First-principles data

crystal & symmetry & case & method & remark & valence band maximum below the vacuum level [eV] & experiment \\
\hline
Al2O3 & R3m & (11-20) surface, 9.1 Å film & HSE06@PBE & - & 8.0 & - \\
TlI & #225 & (110) facet, 15.1 Å thin film & DFT (LDA) & - & 5.7 & TlI (Cmcm): ionisation energy 5.6 eV (photoelectric emission) \\
beta-Sn₃N₄ & - & (0001) facet, 3.5 Å thin film & DFT (LDA) & - & 6.4 & Sn3N4 (Fd-3m): ionisation energy 5.9 eV (film) \\
Mo₂W₂Te₅Se₃ & - & sheet & DFT-PBEsol & doubtful & 5.0 & - \\
monoclinic NaOH & - & (010) facet, 8.4 Å thin film & DFT-PBEsol & - & 4.2 & - \\
SiSSe & #156 & sheet, 3L & r²SCAN+D3(BJ) & doubtful & 6.3 & - \\
Ti4S4TeSe3 & - & sheet & DFT (LDA) & doubtful & 5.8 & - \\
zinc-blende HgSe & F-43m & (110) surface, 4.3 Å film & rSCAN & - & 5.6 & HgSe (F-43m): ionisation energy 5.8 eV (photoelectric threshold) \\
ordered GaTe₀.₅S₀.₅ & - & sheet & DFT-PBE & - & 5.6 & - \\
HgCdSeTe & #156 & (11-20) facet, 4.5 Å thin film & DFT-PBE & - & 5.5 & - \\
GaAl₂P₂As & #156 & (11-20) facet, 7.8 Å thin film & HSE06@PBE & - & 5.9 & - \\
AuCu3OS & R3m & (11-20) surface, 9.8 Å film & DFT-PBE & - & 5.2 & - \\
AsSbCl₃I₃ & #143 & sheet, 1L & PBE+D3(BJ) & doubtful & 6.8 & - \\
Sn2S3Se & C2/m & sheet, 2 layers & PBE0 & - & 7.1 & - \\
CdO & F-43m & (110) surface, 10.8 Å film & DFT-PBE & - & 5.7 & - \\
ordered Ge₀.₅Si₀.₅O₂ & #18 & (010) facet, 4.7 Å thin film & DFT-HSE06 & - & 9.1 & - \\
c-BP & - & (110) facet, 11.2 Å thin film & HSE06@PBE & - & 6.0 & - \\
In4Ga2TeSe5 & - & sheet & DFT-PBE & - & 5.5 & - \\
berndtite (SnS₂) & #164 & sheet, 2L & PBE0@PBE & - & 7.7 & SnS2 (P-3m1): ionisation energy 6.54 eV \\
cubic SnTe & - & (001) facet, 15.7 Å thin film & DFT-HSE06 & - & 4.2 & - \\
ordered Hf₀.₅Zr₀.₅O₂ & #59 & (100) facet, 7.1 Å thin film & DFT-PBE & - & 6.0 & - \\
CdSiCl₆ & #146 & sheet, 2L & DFT-HSE06 & doubtful & 8.5 & - \\
SiS2 & P21/c & sheet, 1 layer & DFT (LDA) & - & 6.6 & - \\
ordered Sn₀.₅Ge₀.₅O₂ & #65 & (010) facet, 6.6 Å thin film & DFT-PBE & - & 7.7 & - \\
o-HfO₂ & #29 & (100) facet, 13.2 Å thin film & DFT-r2SCAN & - & 7.4 & - \\
alpha-AlLiO₂ & - & (11-20) facet, 8.5 Å thin film & DFT-r2SCAN & - & 6.2 & - \\
ordered Cd₀.₂Hg₀.₈Te & #160 & (11-20) facet, 9.2 Å thin film & DFT-PBEsol & - & 5.0 & - \\
ZrOS & P3m1 & sheet, 1 layer & DFT (LDA) & doubtful & 5.1 & - \\
LiOH & - & neutral point defect Vac_O in a sheet, cell size N_atoms = 24 & SCAN & doubtful & 5.2 & - \\
BiSbSeTe₂ & #8 & (010) facet, 4.2 Å thin film & DFT-PBEsol & - & 4.8 & - \\
GaPSe₄ & #82 & (100) facet, 12.0 Å thin film & SCAN & - & 6.1 & - \\
3R-MoS₂ & - & sheet, 3L & revPBE & doubtful & 5.2 & MoS2 (2H monolayer, P63/mmc): ionisation energy 6.02 eV (monolayer, UPS) \\